Simulation summary

## zinc hexafluorostannate (ZnSnF6) (Fm-3m, #225)
r2SCAN+rVV10 results
mean atomic volume: 15.6 Å³/atom
measured: ZnSnF6 (R-3): volume 13.55 Å³/atom (diffraction)

## Pr2MgPdO6 (P2_1/c, #14)
r2SCAN results
mean atomic volume: 12.2 Å³/atom

## Ti2O3(HF)(OH)F·2H2O (P-1)
r2SCAN+rVV10 results
mean atomic volume: 9.2 Å³/atom

## Na2MgCl4 (Fd-3m)
r2SCAN+rVV10 results
mean atomic volume: 23.7 Å³/atom

## Au2GaAlO4 (P-3m1, #164)
HSE06 results
mean atomic volume: 11.6 Å³/atom

## Sr2SnGe3(PO4)6 (Cc, #9)
r2SCANh results
mean atomic volume: 12.3 Å³/atom

## Sc2Ti2C3 (C2/m, #12)
r2SCAN results
mean atomic volume: 13.0 Å³/atom

## MgNb7V7AsO32 (P1, #1)
r2SCAN+U results
mean atomic volume: 10.6 Å³/atom